[r²SCAN+rVV10] As3Cs3K2Rb4 [P-3m1]: mean atomic volume = 36.6 Å³/atom
[r2SCAN meta-GGA] MnRuP [Pnma]: mean atomic volume = 13.5 Å³/atom
[r2SCAN meta-GGA] Os2U [P6_3/mmc]: formation enthalpy = -0.15 eV/atom
[HSE06 hybrid DFT] O5PdSrY2 [P4/mbm]: calculated smallest direct gap = 4.23 eV
[r2SCAN meta-GGA] B2O3 (boron trioxide) [I4_122]: formation enthalpy = -2.50 eV/atom; vs measured: B2O3 (phase not stated): formation enthalpy -1273.5 kJ/mol (298.15 K)
[r²SCAN+rVV10] sulvanite copper niobium sulfide: calculated smallest direct gap = 2.23 eV
[r²SCAN+rVV10] Ag3MgPS [F-43m]: calculated Eg = 0.58 eV
[r²SCAN+rVV10] PbCdIn2Te4 [P4/mmm]: crystallographic density Dx = 7.27 g cm⁻³, cohesive energy = 2.87 eV/atom, electronic DOS g(EF) = 0.266 per eV per atom
[r²SCAN+U] Fe2O5Sr2 [Pnma]: crystallographic density Dx = 4.98 g cm⁻³, signed distance to the hull of all other phases (positive above) = -17 meV/atom
[HSE06 hybrid DFT] AuBaFSe [Cmme]: magnetization M = 0.00 μ_B/atom
[r²SCAN+U] Li5Ni13O18 [C2/m]: formation enthalpy = -1.37 eV/atom
[vdW-DF-cx] HfGePo2Te2 [Cm]: area-normalized exfoliation energy = 26.9 meV/Å²
[r²SCAN+U] CoKO2 [P4_12_12]: calculated smallest direct gap = 1.49 eV
[HSE06 hybrid DFT] Ba2BrInS3 [Amm2]: calculated Eg = 3.12 eV
[r²SCAN+U] CsTlMnCl6 [F-43m]: mean atomic volume = 30.2 Å³/atom
[HSE06 hybrid DFT] Ba2O6SbTl [Fm-3m]: calculated smallest direct gap = 1.12 eV
[PET-MAD, by classical dynamics] C2TiV [R-3m], temperature: 3200: average linear CTE (300–3200 K, MD with a universal MLIP) = 9.5 ×10⁻⁶ K⁻¹
[r²SCAN+rVV10] SrCrSi2O6 [P-1]: mean atomic volume = 13.3 Å³/atom
[r²SCAN+D4] S4N2 (tetrasulfur dinitride) [P4_2nm]: crystallographic density Dx = 2.19 g cm⁻³, signed distance to the hull of all other phases (positive above) = 443 meV/atom; vs measured: S4N2 (phase not stated): density 2.21 g/cm³
[DFT (PBE)] paramelaconite (Cu4O3): formation enthalpy = -0.49 eV/atom
[r²SCAN+U] CoO2Rb [I-42d]: calculated smallest direct gap = 1.34 eV
[r2SCAN meta-GGA] PtRh2O4 [P2/m]: crystallographic density Dx = 9.78 g cm⁻³, signed distance to the hull of all other phases (positive above) = 90 meV/atom, cohesive energy = 4.72 eV/atom, electronic DOS g(EF) = 0.50 per eV per atom
[the RPA on formation and cohesion (on PBEsol's orbitals)] BCs4I3Se2 [C2/m]: ACFDT-RPA formation energy = -1.37 eV/atom, atomisation energy per atom within the random phase approximation (RPA) = 2.95 eV/atom
[HSE06 hybrid DFT] O6Pt3Zn [Cmmm]: calculated smallest direct gap = 1.28 eV
[r2SCAN meta-GGA] BGeY [P-6m2]: mean atomic volume = 15.8 Å³/atom
[HSE06 hybrid DFT] F6PbZn [R-3]: calculated smallest direct gap = 4.37 eV
[r2SCAN meta-GGA] AuF2Rb [I4/mcm]: mean atomic volume = 20.1 Å³/atom
[r2SCAN meta-GGA] Al2CoMnPt2 [P4/mmm]: crystallographic density Dx = 11.42 g cm⁻³, cohesive energy = 5.19 eV/atom, electronic DOS g(EF) = 0.385 per eV per atom
[DFT (PBE)] KMnF4 [I-4]: magnetization M = 0.67 μ_B/atom
[r²SCAN linear response, Monte Carlo] alpha-Fe2O3 [R-3c]: AFM transition temperature T_N from linear-response Jij = 1041 K; vs measured: Néel temperature 948 K (hematite, natural)
[DFT (PBE)] perovskite KTO: formation enthalpy = -2.66 eV/atom; vs measured: formation enthalpy -1408 kJ/mol (perovskite, powder, calorimetry)
[r2SCAN meta-GGA] Cs2F6ScTl [P2_1/c]: calculated Eg = 5.64 eV